First-principles data

Cd2SSe (space group P3m1) (-4.5% biaxial strain in the (0001) plane, other dimensions held) was studied in MACE-MPA-0 (machine-learned potential), where its wavenumber of the lowest-lying optical phonon at the Brillouin zone centre (negative if imaginary) equals 25.81 cm-1.
Within DFT (PBE), rock-salt BaTe (space group Fm-3m) (+2.4% uniaxial strain along [001], other dimensions held) is found to have a static ε_r of 14.0.
Within GFN1-xTB (tight binding), Zr2SSe3 (space group P-3m1) (P-3m1 order with 25% unlike pairs) (remark: doubtful: it relaxed to a cell whose proportions differ from the given one's by over 8%) is found to have a cell volume per atom of 23.7 Å³/atom.
cubic HfO2 (space group Fm-3m) was studied in MACE-MPA-0 (machine-learned potential), where its ΔE relative to Pca21 equals 48.26 meV/atom.
MoSb2 (space group Pnnm) was studied in DFT (PBE), where its theoretical density equals 7.848 g/cm3, its mean nearest-neighbour (NN) spacing equals 2.716 angstrom, its unit-cell edge length a equals 6.322 angstrom, its unit cell dimension b equals 6.999 angstrom, its unit cell dimension c equals 3.247 angstrom and its mean Mo-site bond distance (CN = 6) equals 2.738 angstrom.
Dy2Mn4Ni13Si9 (space group Fmmm) was studied in DFT (PBE), where its unit-cell edge length a equals 10.88 angstrom, its unit cell dimension b equals 11.21 angstrom and its unit cell dimension c equals 11.57 angstrom.
Experiment gives unstrained SnSe2 (CdI2 type (C6), P-3m1) a smallest direct gap of 1.62 eV (direct transition, optical absorption). 4H-SnSe2 (space group P63mc) ((0001) in-plane biaxial strain of -1.5%) was studied in PBE+D3(BJ), where its calculated smallest valence-to-conduction band gap at the same k-point equals 0.529 eV.
In experiments on SnO2 (P42/mnm), the volume is 11.91 Å³/atom (diffraction). Within DFT (PBE), fluorite-type SnO2 (space group Fm-3m) is found to have a cell volume per atom of 11.7 Å³/atom.
Within PET-OMat-S (machine-learned potential), Ba2TiTaO6 (space group P4/mmm) (+0.8% strain applied along the [001] axis) is found to have a strain-induced change in total energy of 0.539 meV/atom and a longitudinal stress in uniaxial tension (+) or compression (−) of 1.601 GPa.
As measured, Te (P3221) has a C33 of 72.2 GPa (single crystal, 295 K, sound velocity), a C44 of 31.2 GPa (trigonal, single crystal), a Poisson's ratio of 0.33 (hexagonal), a longitudinal speed of sound of 2610 m/s, a transverse speed of sound of 1.41 km/s (polycrystal, 98% dense, ultrasonic pulse-echo) and a Debye temperature of 153 K (trigonal). Within r2SCAN meta-GGA, trigonal Te (space group P3221) is found to have an elastic stiffness coefficient c33 of 60.36 GPa, an elastic stiffness coefficient c44 of 24.30 GPa, a ν_H of 0.216, a longitudinal sound speed in the polycrystalline material of 2.321 km/s, a v_t (polycrystal) of 1.397 km/s and a θ_D from the mean sound velocity of 139.1 K.
K2CuSbCl6 (space group Fm-3m) was studied in DFT (PBEsol), where its cell volume per atom equals 26.1 Å³/atom.
Co3Au (space group Pm-3m) was studied in AM05, where its density of electronic states g(E) within roughly 0.2 eV on either side of the Fermi level equals 1.138 states/eV per atom, its mean Fermi velocity ⟨v_F⟩ equals 3.255 10⁵ m/s, its spin polarisation in the vicinity of the Fermi level equals -76.44 %, its Voigt–Reuss–Hill shear modulus equals 94.11 GPa, its Young's modulus (Voigt–Reuss–Hill average) equals 243.9 GPa and its elastic stiffness coefficient c11 equals 271.3 GPa.
Within r2SCAN+D3(BJ), Cd3Se2Te (space group P-3m1) is found to have a density of electronic states g(E) within roughly 0.2 eV on either side of the Fermi level of 0.167 states/eV per atom.
When unstrained BaMn2As2 (tetragonal ThCr2Si2-type, I4/mmm) is measured, the ordered moment is 3.88 μB (for Mn, 10 K, neutron powder diffraction). Within r2SCAN meta-GGA, BaMn2As2 (space group I4/mmm) (+3% biaxial strain in the (110) plane) is found to have a largest on-site spin moment of 3.708 Bohr magnetons.
Li7Mg (space group P-6m2) ((0001) in-plane biaxial strain of +1.6%) was studied in DFT-LDA, where its calculated band gap equals 0.00 eV.
Ta5NbC6 (space group Pmmm) was studied in PET-MAD-S 1.6 (machine-learned potential), where its ΔH_f equals -0.73 eV atom⁻¹.